First-principles data

Task: estimate the GGA-PBE result for AlTlSe2 (space group C2/c).
Answer: ΔH_f -0.8 eV per atom

Q: What does HSE06 hybrid DFT give for LuCs3I6 (space group C2)?
A: The calculated E_g is 4.8 eV.

Q: What does HSE06 under pressure (with r2SCAN's cells and pressures) give for Mg2NCl (space group R-3m)?
A: The derivative of the minimum direct HSE06 bandgap with respect to ln V is -6.80 eV.

Task: estimate the r2SCAN meta-GGA result for MgY2N (space group P6_3/mmc).
Answer: maximum local moment m_max 0.12 μB, saturation magnetisation μ_0M_s 0.14 T, magnitude of the spin polarisation of the Fermi-level density of states 8 % and ferromagnetic stabilization energy relative to the lowest competing magnetic order 41 meV per magnetic atom

Task: estimate the r2SCAN+U result for WCrMnO6 (space group Pc).
Answer: cell volume per atom 11 Å³/atom

Task: estimate the r2SCAN meta-GGA result for NiSr2N2 (space group I4/mmm).
Answer: maximum local moment m_max 1.06 μB, saturation magnetisation μ_0M_s 0.00 T and ferromagnetic stabilization energy relative to the lowest competing magnetic order -48 meV per magnetic atom

Task: estimate the r2SCAN+U result for MnI2 (manganese(II) iodide) (space group P-3m1).
Answer: cell volume per atom 36 Å³/atom

Task: estimate the r2SCAN meta-GGA result for Fe2VSi (space group Fm-3m).
Answer: theoretical density 7.11 g/cm³, signed distance to the hull of all other phases (positive above) -21 meV/atom, cohesive energy 5.03 eV per atom and density of states at the Fermi level 0.36 per eV per atom

Task: estimate the r2SCAN meta-GGA result for LuUO4 (space group Fddd).
Answer: theoretical density 10.55 g/cm³ and cohesive energy 7.28 eV per atom

Q: What does HSE06 hybrid DFT give for SrZnO2 (strontium zinc oxide) (space group Pnma)?
A: The calculated minimum direct band gap is 3.90 eV.
Experimentally, SrZnO2 (Pnma) has a band gap of 3.95 eV (nanostructure, optical absorption edge).

Task: estimate the r2SCAN meta-GGA result for a (101) slab of PdZrP (space group Pnma).
Answer: work function 4.5 eV

Q: What does r2SCAN meta-GGA give for KCu2Se2 (space group I4/mmm)?
A: The net magnetization is 0.0 Bohr magnetons per atom.

Task: estimate the r2SCAN+rVV10 result for GdNaSe2 (space group R-3m).
Answer: ΔH_f -2.0 eV per atom

Q: What does r2SCAN meta-GGA give for Ni3Se4O10Cl2 (space group C2/m)?
A: The net magnetization is 0.1 Bohr magnetons per atom.

Task: estimate the r2SCAN meta-GGA result for LiSbO3 (lithium antimonate) (space group R3c).
Answer: theoretical density 5.74 g/cm³ and cohesive energy 4.36 eV per atom

Q: What does r2SCAN meta-GGA give for B-phase vanadium dioxide?
A: The cell volume per atom is 11 Å³/atom.
Experimentally, it has a volume of 11.42 Å³/atom (diffraction).